Simulation summary

We ran vdW-DF-cx on PbSbO2I [C2/m] and found that its cell volume per atom is 21.4 Å³/atom.

When Ag2F6Sb [F-43m] (spin-unpolarized) is calculated with r²SCAN, the cell volume per atom is 19.8 Å³/atom.

We ran r²SCAN on B2Ir8Lu5Os3 [C2/m] (spin-unpolarized) and found that its cell volume per atom is 16.0 Å³/atom.

We ran r²SCAN on AsMg3N [Imma] and found that its cell volume per atom is 14.9 Å³/atom.

When pyrite-type PtP2 [Pa-3] is calculated with HSEsol, the cell volume per atom is 15.1 Å³/atom. Experiment gives it a volume of 15.40 Å³/atom (diffraction).

When K3MgO6SbSr [C2] is calculated with r²SCAN, the cell volume per atom is 14.8 Å³/atom.

When InOOH-type scandium oxyhydroxide is calculated with r²SCAN0, the cell volume per atom is 9.4 Å³/atom.

When CuEr2Ga6 [Fm-3m] is calculated with GGA-PBE, the cell volume per atom is 18.7 Å³/atom.

We ran vdW-DF-cx on CaSSeSr [P4mm] and found that its cell volume per atom is 26.3 Å³/atom.

When Mn2Co2Ge [R-3m] is calculated with r²SCAN, the cell volume per atom is 12.2 Å³/atom.

When As3KMg4 [P4/mmm] is calculated with r²SCAN+rVV10, the cell volume per atom is 25.0 Å³/atom.

When KCaI3 [Cmcm] is calculated with GGA-PBE, the cell volume per atom is 42.0 Å³/atom.

We ran r²SCAN on AuCa2Pd [Fm-3m] and found that its cell volume per atom is 22.6 Å³/atom.

When Ag2SnTe2 [R-3m] is calculated with r²SCAN+rVV10, the cell volume per atom is 27.7 Å³/atom.

We ran r²SCAN on AgBa2F6 [I4/mmm] and found that its cell volume per atom is 16.2 Å³/atom.

When Br6Hg2Ta [P-1] is calculated with r²SCAN+rVV10, the cell volume per atom is 29.9 Å³/atom.

When Ba2Fe3O8Y [P4/mmm] is calculated with r²SCAN, the cell volume per atom is 12.9 Å³/atom.

We ran r²SCAN+U on BaTiF5 [Imma] and found that its cell volume per atom is 15.8 Å³/atom.

We ran r²SCAN on Al3Co4Mn [Im-3m] and found that its cell volume per atom is 11.3 Å³/atom.

When GdPaPt2 [P2_1/m] is calculated with r²SCAN, the cell volume per atom is 22.7 Å³/atom.

When Ag3KS2 [P-3m1] is calculated with r²SCAN+rVV10, the cell volume per atom is 25.6 Å³/atom.

We ran HSE06 on Mg4Nb2O9 [P-3c1] and found that its cell volume per atom is 10.7 Å³/atom. Measurements on Mg4Nb2O9 (P-3c1) find a volume of 10.79 Å³/atom (diffraction).

When cesium chromium trichloride [Cc] is calculated with r²SCAN+U+rVV10, the cell volume per atom is 26.6 Å³/atom. In experiments on CsCrCl3 (P63mc), the volume is 28.38 Å³/atom (diffraction).

When Br9Cs3Sc2 [P-3m1] is calculated with r²SCAN+rVV10, the cell volume per atom is 33.5 Å³/atom.

When SSeTeY2 [R3m] is calculated with r²SCAN+rVV10, the cell volume per atom is 28.8 Å³/atom.

When Mg2NiO3 [P3_112] is calculated with r²SCAN+U, the cell volume per atom is 9.2 Å³/atom.

We ran r²SCAN on CaCoO2 [P2_1/m] and found that its cell volume per atom is 11.8 Å³/atom.

We ran r²SCAN on HfNi2Si2 [I4/mmm] and found that its cell volume per atom is 13.3 Å³/atom.

We ran r²SCAN on AuBa2Ca3Sb3 [P6_3/mcm] (spin-unpolarized) and found that its cell volume per atom is 33.7 Å³/atom.

We ran PBE+U on F7Fe2 [Imma] and found that its cell volume per atom is 15.9 Å³/atom.

When AlHfPt2 [P6_3/mmc] is calculated with r²SCAN, the cell volume per atom is 16.9 Å³/atom.

When Ir2Sn3Te3 [R-3] is calculated with GGA-PBE, the cell volume per atom is 26.7 Å³/atom.